Ga3PSb2 (P3m1, no. 156) by DFT (PBEsol) -> heat of formation -0.15 eV/atom
AlBN2 (P3m1, no. 156), at p = 2 GPa by PBEsol+D3 -> mean atomic volume 8.1 Å³ per atom
ZnS (P3m1, no. 156), (0001) in-plane biaxial strain of +0.8% by DFT (r2SCAN) -> minimum optical phonon frequency ω_min at the Γ point (imaginary modes negative) 34.05 cm^-1, direction-averaged optical dielectric constant 5.405, directionally averaged long-wavelength refractive index 2.325, n_e − n_o -0.001 [observed: unstrained ZnS (F-43m): refractive index = 2.37 (at 589 nm); unstrained ZnS (wurtzite, P63mc): size of the birefringence = 0.004 (single crystal, at 1400 nm); unstrained ZnS (zinc blende, F-43m): electronic permittivity = 5.1]
LaCuGa2Al (Imm2, no. 44) by BEEF-vdW -> mean atomic volume 19.7 Å³ per atom
TiF (R-3m) by PBEsol+DMFT -> maximum dynamically screened moment of a d shell in the paramagnetic state 0.062 μB, largest instantaneous d-shell magnetic moment 1.552 μB, quasiparticle mass enhancement 1.248
Al3ZnP2 (C2/m, no. 12) by PET-MAD-S 1.6 (machine-learned potential) -> heat of formation 0.14 eV/atom
ZrSbSe (Immm, no. 71) by DFT (r2SCAN) -> calculated bandgap 0.00 eV
ScPt5P (P4/mmm) by PET-OMat-S (machine-learned potential) (remark: without LO-TO splitting) -> maximum zone-center phonon frequency (no LO-TO splitting) 331 cm^-1
Ba2LaTaO6 (I4/m, no. 87) by hybrid DFT (HSE06) -> minimum optical phonon frequency ω_min at the Γ point (imaginary modes negative) -53.67 cm^-1
MoGeSi (Fdd2, no. 43) by GAM -> average DOS within approximately ±0.2 eV of the Fermi level 0.183 states/eV per atom
Si4GeSn3 (P2, no. 3) by AM05 -> mean atomic volume 25.5 Å³ per atom
Hf3ZrZn2In2 (I4mm) by HISS -> mean atomic volume 19.8 Å³ per atom